Calculated properties

Sr2Cu2CoO2S2 in I4/mmm by DFT-PBEsol -> cell volume per atom 14.9 Å³/atom [experiment: volume 15.68 Å³/atom (diffraction)]
CsIrTe2 in P-3m1 by optB86b-vdW -> cell volume per atom 30.9 Å³/atom